{"formula": "Cd3HgSb4As4", "sg": "R3m", "case": "+3% biaxial strain in the (0001) plane", "xc": "AM05", "remark": "doubtful", "strain-induced change in total energy [meV per atom]": 9.542}
{"formula": "β-PdCu", "case": "4 GPa", "xc": "HSE", "DOS within ~0.2 eV of E_F [states/eV per atom]": 0.218, "average band velocity magnitude at E_F [10⁵ m/s]": 8.936}
{"formula": "YZrIn2", "sg": "Fm-3m, No. 225", "xc": "HISS", "lowest optical phonon frequency at Γ (imaginary shown as negative) [cm^-1]": 117.5}
{"formula": "ottemannite Sn2S3", "sg": "Pnma", "case": "-0.5% biaxial strain in the (001) plane", "xc": "r2SCAN+rVV10", "strain-induced change in total energy [meV per atom]": 0.274, "average of the two in-plane principal stresses (tension taken as positive) [GPa]": -0.371}
{"formula": "InGa3PSb3", "sg": "P3m1, No. 156", "case": "+1% [0001] uniaxial strain", "xc": "GAM", "strain-induced change in total energy [meV per atom]": 0.735, "longitudinal stress in uniaxial tension (+) or compression (−) [GPa]": 0.894}
{"formula": "delafossite CuAlO2", "sg": "R-3m", "case": "+1% biaxial strain in the (10-10) plane", "xc": "GGA-PBEsol", "remark": "without LO-TO splitting", "highest optical phonon frequency at Γ [cm^-1]": 732, "experimental value": "unstrained CuAlO2 (rhombohedral delafossite, R-3m): highest zone-centre phonon = 767.2 cm⁻¹ (Raman spectroscopy)"}
{"formula": "K2SnMg2Te4", "sg": "C2/m, No. 12", "xc": "r²SCAN", "reciprocal of the direction-averaged inverse hole effective mass [m₀]": 0.573}
{"formula": "tetragonal strontium tungstate", "case": "+0.75% [110] uniaxial strain", "xc": "GGA-PBEsol", "strain-induced change in total energy [meV per atom]": 0.234, "longitudinal stress in uniaxial tension (+) or compression (−) [GPa]": 0.688}
{"formula": "MgCdSe2", "sg": "R3m, No. 160", "xc": "DD-RSH-CAM", "calculated electronic band gap [eV]": 2.7}
{"formula": "Li2CdSnTe2Se2", "sg": "Fmm2, No. 42", "xc": "HSE", "Γ-point frequency of the computational cell's topmost phonon branch [cm^-1]": 340.6, "energy of mixing ΔE_mix (reference states: Li2CdSnTe4 and Li2CdSnSe4, both in space group I-42m) [meV per atom]": 12.04}
{"formula": "VBrCl", "sg": "P3m1, No. 156", "xc": "r2SCAN+D3(BJ)", "remark": "not the ground state; doubtful", "reciprocal of the direction-averaged inverse hole effective mass [m₀]": 3.949}
{"formula": "ScGa2AlN4", "sg": "Amm2, No. 38", "xc": "GGA-PBEsol", "bulk modulus K [GPa]": 175}